{"formula": "Co4Si", "sg": "I4/m, no. 87", "case": "spins up-up-down", "xc": "LDA", "largest local spin magnetic moment μ_spin [μ_B]": 0.008}
{"formula": "PdNiF6", "sg": "R-3, no. 148", "case": "spins parallel", "xc": "LDA", "largest local spin magnetic moment μ_spin [μ_B]": 1.494}
{"formula": "CsRb2MnO4", "sg": "I-42m, no. 121", "case": "at 0.5 GPa", "xc": "r²SCAN", "largest local spin magnetic moment μ_spin [μ_B]": 1.562}
{"formula": "CrB2", "sg": "Cmmm, no. 65", "case": "spins parallel", "xc": "r²SCAN", "largest local spin magnetic moment μ_spin [μ_B]": 2.024, "measured": "CrB2 (P6/mmm): ordered moment = 0.5 μB (for Cr, in a cycloidal order, by neutron scattering, on a very thin sample)"}
{"formula": "Ba2VO3H", "sg": "Immm, no. 71", "case": "at 6 GPa", "xc": "r²SCAN+rVV10", "remark": "doubtful: the result may have an error that comes from the set-up or the analysis", "largest local spin magnetic moment μ_spin [μ_B]": 1.431}
{"formula": "alpha-O", "sg": "C2/m", "case": "-1% uniaxial strain along [010]", "xc": "r²SCAN+D3(BJ)", "largest local spin magnetic moment μ_spin [μ_B]": 0.659, "E_strain [meV atom⁻¹]": 0.063, "uniaxial stress (+ tensile, − compressive) [GPa]": -0.050}
{"formula": "K2MnGeF6", "sg": "R-3", "case": "+2% biaxial strain in the (0001) plane", "xc": "r²SCAN", "largest local spin magnetic moment μ_spin [μ_B]": 4.589, "E_strain [meV atom⁻¹]": 3.307, "half-trace of the in-plane stress tensor (compression negative) [GPa]": 1.961}
{"formula": "CdCr2GeO6", "sg": "R3, no. 146", "xc": "DD-RSH-CAM", "largest local spin magnetic moment μ_spin [μ_B]": 2.684}
{"formula": "Mg4MnCd3S4Te4", "sg": "Cm, no. 8", "case": "+4.5% uniaxial strain along [010]", "xc": "HSE06", "largest local spin magnetic moment μ_spin [μ_B]": 4.510}
{"formula": "Cu2MnGeSe4", "sg": "I-42m, no. 121", "xc": "HSE06", "largest local spin magnetic moment μ_spin [μ_B]": 4.554}
{"formula": "MgMnSe2", "sg": "P-4m2, no. 115", "case": "at 3 GPa", "xc": "WC", "largest local spin magnetic moment μ_spin [μ_B]": 4.146}
{"formula": "Na2Co2TeO6", "sg": "C2/m, no. 12", "xc": "r²SCAN", "largest local spin magnetic moment μ_spin [μ_B]": 2.649, "measured": "ordered moment = 1.83 μB (for Co, 1.6 K, neutron powder diffraction)"}
{"formula": "Na2MnF6", "sg": "P-31m, no. 162", "case": "spins alternating (11-20) planes", "xc": "LDA", "largest local spin magnetic moment μ_spin [μ_B]": 2.817}
{"formula": "VSn3SSe7", "sg": "P3m1, no. 156", "xc": "HSE06+D3(BJ)", "largest local spin magnetic moment μ_spin [μ_B]": 1.344}
{"formula": "CoB2O4", "sg": "C2/c", "case": "spins up-up-down-down", "xc": "LDA", "largest local spin magnetic moment μ_spin [μ_B]": 2.478, "total energy relative to the calculation initialised with parallel magnetic moments [meV per Co atom]": 182.0}
{"formula": "CoSnF6", "sg": "R-3, no. 148", "xc": "vdW-DF-cx", "largest local spin magnetic moment μ_spin [μ_B]": 2.677}